Computed values

Crystal & Symmetry & System & Theory & Remark & Result & experimental value \\
\hline
Rb4FeCrO8 & P21/m & - & r2SCANh & the magnetic order is undecided & largest atomic magnetic moment 1.37 μ_B; magnetization 0.09 T; energy change from FM to the most stable non-FM ordering -1 meV per magnetic atom & - \\
MgGeWO6 & P42nm & temperature: 300, mass of: W, mass: 48.0 & Boltzmann equation in r2SCAN+U, with W's mass set to 48 & - & off-diagonal fraction of the phonon thermal conductivity at 300 K in an r2SCAN+U BTE calculation with the mass of one atomic species changed 5.41 %; proportion of heat-carrying phonon scattering caused by 4-phonon interactions at 300 K (Peierls-Boltzmann equation, r2SCAN with a Hubbard U correction, one element assigned a different mass) 3.4 %; phonon mean free path at 50% cumulative lattice thermal conductivity at 300 K (BTE, r2SCAN+U, one element's mass changed) 52.9 nm; lattice thermal conductivity along the a axis at 300 K from the Boltzmann transport equation using r²SCAN+U, with the mass of one element altered 12.52 W m⁻¹ K⁻¹; b-axis lattice thermal conductivity κ$_{l}$ at T = 300 K from Boltzmann transport theory in r2SCAN+U, with one element assigned a different mass 12.52 W m⁻¹ K⁻¹; c-axis lattice thermal conductivity at 300 K from the Boltzmann transport equation in r2SCAN+U with the atomic mass of one element modified 10.56 W m⁻¹ K⁻¹ & - \\
Zn$_{2}$Sc$_{2}$O$_{5}$ & No. 160 & - & r2SCAN & - & V/N 12 Å³ per atom & - \\
RbK₂InSb₂ & Ibam, No. 72 & spin polarization neglected & r2SCAN+rVV10 & - & V/N 41 Å³ per atom & - \\
Fe5O6 & P21/c & - & r2SCAN+U with independent particles and r2SCAN+U's gap, where absorption reaches 1 per μm & - & threshold energy hν for an absorption coefficient of 1 per micron 1.48 eV & - \\
Sc4Mo5C9 & P63/mmc & - & r2SCAN & - & shear modulus 153 GPa; E 385 GPa & - \\
Cu$_{2}$GaBS$_{4}$ & No. 33 & - & r2SCAN & - & calculated density 4.29 g/cc; E$_{hull}$ (compound itself excluded from the hull) 9 meV atom⁻¹; cohesive energy per atom 4.15 eV per atom & - \\
ScAsO$_{4}$ & No. 141 & temperature: 300 & Boltzmann equation in PET-MAD, on a structure that the potential relaxed and DFT didn't & - & relative coherence contribution to the lattice thermal conductivity at 300 K (BTE, machine-learned potential) 4.68 %; 4-phonon scattering normalised by total scattering for heat-transporting modes at 300 K (phonon Boltzmann equation, MLFF) 8.0 %; phonon mean-free-path at a normalised accumulated thermal conductivity of 0.5 at 300 K (Peierls–Boltzmann equation, ML interatomic potential) 23.9 nm; BTE-calculated a-axis lattice thermal conductivity κ$_{L}$ at T = 300 K using a machine learning potential (MLP) 9.20 W m⁻¹ K⁻¹; κ$_{L}$ along b at 300 K (BTE, MLIP) 9.20 W m⁻¹ K⁻¹; κ$_{L}$,c(300 K) from MLIP + phonon BTE 13.19 W m⁻¹ K⁻¹ & - \\
Al$_{3}$AsS$_{3}$ & No. 186 & - & r2SCAN+rVV10 & - & theoretical E$_{g}$^dir 2.59 eV & - \\
In3As2P & Imm2 & - & HSE06 & - & theoretical E$_{g}$^dir 0.72 eV & In3As2P (alloy, F-43m): band gap = 0.7 eV (0 K, transmission edge and photoluminescence) \\
InCr$_{2}$Te$_{4}$ & No. 227 & - & PBEsol & - & phonon-limited resistivity along the most conductive direction at 300 K 100.14 μΩ·cm; mean current spin polarization ⟨P⟩ (e-ph scattering only) -21 %; magnitude of the mean spin polarization P of the phonon-limited conductivity 21 %; max. current spin polarization P$_{max}$ over all directions (e–ph scattering only) 21 % & - \\
In$_{2}$SiTe & No. 122 & temperature: 300, bands: hse06, carriers: electrons, doping: 19 & perturbation theory (r2SCAN) & - & high-frequency dielectric constant used as input to AMSET 11.8 & - \\
InAl$_{2}$BiSb$_{2}$ & No. 119 & - & r2SCAN+rVV10 & - & maximum zone-center phonon frequency without the nonanalytic correction 322 cm-1; position of the strongest IR band 298 cm-1; fraction of the total IR intensity in the strongest line 46 %; integrated molar absorption coefficient of the strongest IR line 497 km/mol per formula unit; volume-normalised total infrared band strength 5.71 km/mol per Å³ & - \\
LuTe$_{2}$ & No. 12 & temperature: 300 & HSE06 & - & HSE06 κ$_{ph}$(300 K) along the crystallographic c axis from the Peierls–Boltzmann equation 3.80 W m⁻¹ K⁻¹ & - \\
Ti$_{3}$Nb$_{2}$C$_{3}$N$_{2}$ & No. 166 & - & r2SCAN & - & enthalpy of formation -1.2 eV per atom & - \\
calcite-type GaBO$_{3}$ & - & - & HSE06 & - & theoretical E$_{g}$^dir 6.25 eV; theoretical E$_{gap}$ with SO coupling 6.24 eV; calculated density 4.98 g/cc; E$_{hull}$ (compound itself excluded from the hull) -8 meV atom⁻¹ & - \\
Zr$_{5}$AlGe$_{2}$N & No. 63 & - & r2SCAN & - & enthalpy of formation -1.1 eV per atom & - \\
ordered GeAs$_{1.5}$P$_{0.5}$ & No. 8 & temperature: 900, bands: hse06, carriers: holes, doping: 19 & strained cells' stresses (r2SCAN+rVV10) & - & longitudinal elastic constant c$_{l}$ (input to AMSET) 70 GPa & - \\
HgGa2Si6Se2 & P-3m1 & - & r2SCAN+rVV10 & - & calculated density 4.37 g/cc; E$_{hull}$ (compound itself excluded from the hull) 29 meV atom⁻¹; cohesive energy per atom 3.95 eV per atom & - \\
Sc3Ga4O10 & R-3m & - & a learned potential, on a structure that the potential relaxed and DFT didn't & - & V$_{MLIP}$ (MLIP-relaxed geometry, not DFT-relaxed) 11.45 Å³ per atom; ΔE$_{f}$ with both energy and relaxation from an ML potential instead of DFT -2.877 eV per atom; machine-learned force field energy above the hull of competing phases (MLFF-optimised geometry, not optimised by DFT) 103 meV atom⁻¹ & - \\
In$_{5}$SbTe$_{4}$ & No. 139 & start: r²SCAN & G₀W₀@r2SCAN & - & G0W0 electron lifetime at 2 eV 11.6 fs; G0W0 electron inelastic mean free path at 2 eV 7.0 nm; quasihole lifetime at 2 eV from one-shot GW 9.0 fs; hot-hole inelastic mean free path λ$_{h}$ at 2 eV from one-shot GW 5.9 nm; G0W0 electron inelastic mean free path at 5 eV 2.2 nm & - \\
ScWC(100) surface & No. 216 & - & r2SCAN & - & vacuum work function 3.4 eV & - \\
Ge$_{3}$Se$_{2}$S & No. 11 & - & r2SCAN+rVV10 & - & calculated density 4.42 g/cc; E$_{hull}$ (compound itself excluded from the hull) 31 meV atom⁻¹; cohesive energy per atom 3.67 eV per atom; density of states at the Fermi level 0.06 per eV per atom & - \\
BeCdSn$_{2}$As$_{4}$ & No. 121 & - & HSE06+D3 & - & theoretical VBM–CBM gap 0.8 eV & - \\
Na5Ca4(AsO4)4F & I-4 & - & PBEsol, Reuss's bound at 300 K & - & Reuss lower bound on the bulk modulus at T = 300 K from GGA-PBEsol 61.1 GPa & - \\
Cs$_{2}$SrGeO$_{4}$ & No. 14 & temperature: 300 & Boltzmann equation in the hybrid HSE06 & - & directionally averaged HSE06 κ$_{L}$ at 300 K 0.64 W m⁻¹ K⁻¹; lowest directional lattice thermal conductivity at 300 K from the Boltzmann transport equation with HSE06 0.59 W m⁻¹ K⁻¹; ratio of maximum to minimum directional lattice thermal conductivity at 300 K from the Boltzmann transport equation with HSE06 1.14; mean frequency-normalised phonon linewidth at 300 K from HSE06 Boltzmann transport 6.90 %; HSE06 BTE fraction of phonon thermal conductivity arising from intermode tunneling at 300 K 46.47 % & - \\
Pt3SnO8 & R-3m & - & HSE06 & - & total magnetic moment per atom 0.0 μ_B/atom & - \\
LiTi$_{4}$Ru$_{6}$SnSb$_{3}$ & No. 160 & - & r2SCAN+rVV10, without spin-orbit coupling, at 300 K & - & electron effective mass for density of states calculations 1.82 m_0; hole DOS mass 1.30 m_0 & - \\
open-framework Si (Si24) & No. 63 & - & r2SCAN & - & V/N 22 Å³ per atom & Si (Fd-3m): volume = 20.02 Å³/atom (298 K, diffraction) \\
TcAlGe & No. 123 & temperature: 300 & r2SCAN & - & r2SCAN BTE 4ph share of heat-carrying phonon scattering at T = 300 K 10.2 %; thermal-conductivity-weighted median phonon mean free path at 300 K from r2SCAN BTE calculations 27.4 nm; relative increase in r²SCAN κ$_{lat}$ at T = 300 K on removing phonon-isotope scattering 5.4 % & - \\
InO & No. 61 & - & r2SCAN & - & ε$_{∞}$ (polaron model input) 5.01; static dielectric constant ε$_{0}$ in the Fröhlich polaron model 10.3 & - \\
Ti$_{3}$NbN$_{4}$ & No. 221 & - & r2SCAN & - & α²F-weighted log-average phonon energy from r2SCAN 24.5 meV; intrinsic London penetration depth calculated with r²SCAN 35 nm; r2SCAN superconducting coherence length in the clean limit 19 nm; Fermi-surface variation of the superconducting energy gap Δ calculated with r2SCAN 43 %; λ⟨ω²⟩ (r2SCAN) 1316 meV² & - \\